[GGA-PBEsol] cubic Mg2CuCd intermetallic (#225), in the Mg2AuCd lattice: calculated band-gap energy = 0.00 eV
[GGA-PBEsol] tetragonal ordered Hf0.75Zr0.25O2 (#121): average volume per atom = 10.9 Å^3/atom
[GGA-PBE] wurtzite AlN (P63mc), +1% uniaxial strain along [0001], other dimensions held: electron effective mass m* = 0.30 m_e
[GFN1-xTB (tight binding)] hcp Pt (P63/mmc) (remark: doubtful: it relaxed to a cell whose proportions differ from the given one's by over 8%): average volume per atom = 17.6 Å^3/atom; vs measured: Pt (Fm-3m): volume = 15.08 Å³/atom (diffraction)
[DFT-LDA] SnSi2Ge3 (Imm2), -1% uniaxial strain along [010]: average volume per atom = 22.7 Å^3/atom
[rVV10] hexagonal TiWS2Te2 (#187): average volume per atom = 22.5 Å^3/atom
[GGA-PBE] Sb2Ga3P5 (R3m) (remark: doubtful: it includes the strain energy of another functional's geometry): ΔEf = -0.09 eV per atom
[GGA-PBE] cubic Zr3Sc intermetallic (#221), [110], [001] shear strain component = +3.38%: average nearest-neighbor distance = 3.166 Å, shortest Sc–neighbor distance in the first coordination shell = 3.166 Å, maximum first-shell Sc–neighbour separation r_max = 3.242 Å
[rev-vdW-DF2] orthorhombic ordered Sn0.5Ge0.5Te2 (#36): average volume per atom = 31.0 Å^3/atom
[GGA-PBE] Nb2SiC (P4/mmm), +1% biaxial strain in the (001) plane: DOS near EF (about ±0.2 eV) = 0.540 states/eV per atom, mean magnitude of the group velocity on the Fermi surface = 5.555 10⁵ m/s, strain energy per atom = 4.095 meV per atom, mean biaxial stress (tension positive) = 4.617 GPa
[BLYP] Pb4Se3S (Pm-3m) (remark: doubtful: it includes the strain energy of another functional's geometry): ΔEf = -0.59 eV per atom
[DFT-LDA] orthorhombic TiSi2O6 (#21), (100)-plane biaxial strain: -1.2%: a = 5.187 Å, cell parameter along the b axis = 9.256 Å, c = 5.729 Å, density = 2.415 g/cc, average nearest-neighbor distance = 1.630 Å, shortest O–neighbor distance in the first coordination shell = 1.608 Å